[HSE06 hybrid DFT] magnesium beryllium mercury telluride (MgBeHg2Te4) (space group P3m1, no. 156): theoretical Eg^dir = 0.988 eV, hole conductivity effective mass (directional harmonic mean) = 0.225 m₀
[HSE06 hybrid DFT] Sn5SSe3Te (space group I4mm, no. 107): theoretical Eg^dir = 0.225 eV
[HSE06 hybrid DFT] Zn2STe (space group I-42d, no. 122): theoretical Eg^dir = 2.422 eV, hole conductivity effective mass (directional harmonic mean) = 0.376 m₀
[DFT (PBEsol)] C4Te6 (space group P2_1/c, no. 14): theoretical Eg^dir = 0.403 eV
[WC] barium calcium bismuth bromide (BaCaBiBr) (space group R-3m, no. 166), uniaxially strained by -1.5% along [1-100]: theoretical Eg^dir = 1.865 eV
[HSEsol] Mg2YSbO6 (space group R3, no. 146), sheared by +3.6% between the [0001] and [1-100] axes: theoretical Eg^dir = 5.435 eV
[vdW-DF-cx] PbSrPBr (space group R3m), +1% uniaxial strain along [1-100]: theoretical Eg^dir = 1.473 eV
[GLLB-SC] cesium beryllium arsenide (CsBe4As3) (space group P4/mmm, no. 123), uniaxially strained by +1.5% along [001]: theoretical Eg^dir = 1.480 eV
[evGW@r2SCAN] SnGeSSe (space group Pm), +1.5% shear strain between [100] and [001]: theoretical Eg^dir = 1.053 eV
[r2SCANh] wolframite-type GaTaO4 (space group P2/c), +2% biaxial strain in the (001) plane: theoretical Eg^dir = 5.117 eV
[AM05] Ca5MgTe5S (space group Cm, no. 8): theoretical Eg^dir = 2.069 eV
[HSE06 hybrid DFT] Pb4SSe2Te (space group I-42m): theoretical Eg^dir = 1.090 eV
[HLE17] K5HBr4 (space group R-3m): theoretical Eg^dir = 4.989 eV
[HSE06+D3] C7H6N4Se3 (space group P-1, no. 2), constrained to the C7H6N4S3 lattice: theoretical Eg^dir = 2.255 eV, hole conductivity effective mass (directional harmonic mean) = 2.511 m₀
[r2SCAN+rVV10] lead cadmium sulfide (Pb3Cd2S5) (space group I4/mmm, no. 139): theoretical Eg^dir = 0.903 eV
[GAM] Mg3Cd3S4Se2 (space group P3m1, no. 156): theoretical Eg^dir = 1.358 eV
[PBEsol+D3(BJ)] Sb2O3 (space group P63mc), at 12 GPa: theoretical Eg^dir = 0.726 eV; vs expt.: Sb2O3 (orthorhombic, Pccn) at ambient pressure: optical gap = 3.3 eV
[HSE06 hybrid DFT] Be3CdHg3S7 (space group R3m), +0.5% uniaxial strain along [0001]: theoretical Eg^dir = 1.164 eV
[r2SCAN+D3(BJ)] C4H12F4O2Se2Sn2 (space group P-1): theoretical Eg^dir = 4.220 eV
[HSE06+D3(BJ)] C12H16NiO2S8 (space group P-1), at 2 GPa: theoretical Eg^dir = 0.855 eV, hole conductivity effective mass (directional harmonic mean) = 1.104 m₀
[r2SCAN+rVV10] molybdenum tungsten sulfide (MoW3S8) (space group Imm2, no. 44): theoretical Eg^dir = 1.721 eV; vs expt.: Mo0.25W0.75S2 (alloy, P63/mmc): band gap = 2.27 eV (1 layer, 300 K, scanning tunnelling spectroscopy)
[HSE06 hybrid DFT] Y3Si5N9O (space group Pbcm, no. 57): theoretical Eg^dir = 4.341 eV
[GW (G0W0 from LDA)] yttrium orthotantalate (space group P-4m2, no. 115), at a pressure of 7.5 GPa: theoretical Eg^dir = 4.417 eV; vs expt.: YTaO4 (C2/c) at ambient pressure: optical gap = 5.0 eV (single crystal, absorption edge from Tauc plots of polarized transmittance)
[DFT (PBEsol)] tantalum cobalt silicide (TaCoSi) (space group F-43m, no. 216): theoretical Eg^dir = 1.612 eV